## GeTe, neutral vacant Te site in a sheet, periodic cell with 36 atoms
BLYP results
ionization potential: 3.74 eV

## FeB-type HfSi(100) slab, 10.3 Å thick layer
LDA (VWN) results
DOS within ~0.2 eV of EF: 0.551 states/eV per atom

## ordered W0.6Mo0.4(100) slab (C2/m), 7.0 Å thick layer
DFT (PBEsol) results
DOS within ~0.2 eV of EF: 0.863 states/eV per atom

## monoclinic GaAlO3(100) slab, 11.7 Å thick layer
PBE+D3 results
computed Eg: 3.15 eV
observed: GaAlO3 (alloy, R-3c): band gap 6.45 eV (film, XPS energy-loss onset)

## InGa2Bi3 (I-4m2)
PET-OMat-S (machine-learned potential) results
E_form: 0.05 eV per atom

## ordered Zn0.75Cd0.25S (P-43m)
DFT (PBEsol) results
E_form: -0.77 eV per atom

## rutile-type IrO2(100) slab, 4.5 Å thick layer
DFT (PBE) results
DOS within ~0.2 eV of EF: 0.971 states/eV per atom

## TiPtSe3Te (Pm), sheet, 2 layers
r²SCAN+D3(BJ) results
cleavage energy: 0.46 J m-2

## NaBiH6 (R-3)
DFT (PBEsol) results
DOS within ~0.4 eV of EF: 0.084 states/eV per atom

## alpha-Fe(001) slab, 14.2 Å thick layer
DFT (PBE) results
electron work function: 3.90 eV
observed: work function 4.67 eV ((001) face)

## SnSi4C5 (R3m)
MACE-MPA-0+D3(BJ) (machine-learned potential) results
E_form: -0.03 eV per atom

## β-Cu2HgI4(101) slab (I-42m), 16.7 Å thick layer
DFT (PBE) results
ionization potential: 5.25 eV

## NbO2 (Fddd)
DFT (LDA) results
DOS within ~0.4 eV of EF: 0.256 states/eV per atom

## Ga2InN3 (P21/m)
RPBE results
computed Eg: 0.00 eV

## ordered Ge1.5Si1.5N4 (Pm), neutral vacant Ge site (site 1 of 3), periodic cell with 28 atoms
DFT (PBEsol) results
remark: doubtful
total spin magnetic moment of the cell: 4 μ_B

## ordered Zr0.5Ti0.5(10-10) slab (P-3m1), 10.5 Å thick layer
DFT (PBE) results
electron work function: 3.86 eV

## LaSiGeTaO8(100) slab (I-4m2), 6.9 Å thick layer
DFT (PBEsol) results
surface energy: 0.65 J m-2

## ZrTiP2Cl2 (Pmm2)
DFT (LDA) results
DOS within ~0.2 eV of EF: 0.175 states/eV per atom

## Ta2NbIr (Fm-3m), neutral vacant Ir site, periodic cell with 32 atoms
DFT (LDA) results
DOS within ~0.4 eV of EF: 0.555 states/eV per atom

## monoclinic NaOH(010) slab, 6.7 Å thick layer
DFT (PBEsol) results
separation of the film's two opposite outermost atomic planes: 5.887 Å
shortest interatomic contact: 0.982 Å

## Al3VO6 (R-3)
SevenNet-l3i5 (machine-learned potential) results
elastic stiffness constant C44: 95.27 GPa
highest Γ-point phonon frequency of the simulation cell: 755.4 1/cm
VRH Poisson's ratio: 0.299
longitudinal sound velocity vl (polycrystalline): 9.412 km s⁻¹
polycrystalline shear wave velocity: 5.038 km s⁻¹
Debye temperature from elastic constants: 798.2 K

## YCoC2 (Amm2)
DFT (PBE) results
E_form: -0.41 eV per atom

## Ge2As2Te5 (P-3m1), neutral vacant As site, 36-site supercell, all Δμ = 0 relative to the elemental phases
DFT (LDA) results
remark: doubtful: it includes the strain energy of another functional's geometry
E_form: 0.93 eV

## Ga2NP(11-20) slab (R3m), 3.5 Å thick layer
vdW-DF-cx results
EA: 3.12 eV